Simulation summary

Crystal, Symmetry, Method, Result, lab value
ScHf₂B₆, "P6/mmm, No. 191", DFT (r2SCAN), average interband ε₂ between 800 and 2500 nm 6.9, -
Sr₈La, "I4/mmm, No. 139", DFT (r2SCAN), electron population outside the atomic regions per formula unit 0.04, -
La₂AgZn₃Ge₄, "P-4m2, No. 115", DFT (r2SCAN), elastic tensor component C11 127 GPa; elastic tensor component C12 60.2 GPa; elastic tensor component C13 56.0 GPa; elastic tensor component C33 143 GPa; elastic tensor component C44 48.5 GPa; elastic tensor component C66 31.5 GPa, -
LaCrO₃, "Pm-3m, No. 221", r2SCAN+U, magnetic moment per atom 0.0 μB per atom, -
Cu₂InSe₂S, "Cc, No. 9", DFT (r2SCAN), resistivity–mean free path product along the worst axis 34.7 ×10⁻¹⁶ Ω m², -
La₂NiAuZn, "P2₁/m, No. 11", DFT (r2SCAN), ε_2 at 0.5 eV excluding the intraband (Drude) term 81; ε_2 at 0.75 eV excluding the intraband (Drude) term 52; ε_2 at 1 eV excluding the intraband (Drude) term 40; ε_2 at 1.25 eV excluding the intraband (Drude) term 29; ε_2 at 1.5 eV excluding the intraband (Drude) term 21; ε_2 at 2 eV excluding the intraband (Drude) term 18, -
NiPt(NH₃)₄(C₂O₄)₂·4H₂O, "I222, No. 23", hybrid DFT (HSE06), maximum absolute local magnetic moment on Ni (atomic-sphere integration) 1.73 μB, -
Zr2CuAs4, P-4m2, DFT (r2SCAN), elastic tensor component C11 209 GPa; elastic tensor component C12 82.5 GPa; elastic tensor component C13 82.6 GPa; elastic tensor component C33 136 GPa; elastic tensor component C44 64.2 GPa; elastic tensor component C66 75.4 GPa, -
TiTa₆Ru₅, "Cmmm, No. 65", DFT (r2SCAN), "L* value 80; CIELAB a* (+ red, − green) 2; CIE 1976 b* coordinate 1; CIELAB chroma C* 2", -
La₂AgAl₃, "Fmmm, No. 69", DFT (r2SCAN), resistivity–mean free path product along the worst axis 29.8 ×10⁻¹⁶ Ω m², -
TiCoIrAl, "F-43m, No. 216", DFT (r2SCAN), heat of formation -0.9 eV per atom, -
tetragonal CsPbBr₃, -, r2SCAN+rVV10, electron DOS mass m_de 0.45 m_0; effective conduction band density of states (300 K) 7.7e+18 per cm³; ΔE to next CB 0.21 eV; hole effective mass 0.25 m_0; density-of-states mass m_d* for holes 0.24 m_0; effective valence band density of states (300 K) 3e+18 per cm³, CsPbBr3 (Pnma): hole mass 0.26 m_e (angle-resolved photoelectron spectroscopy)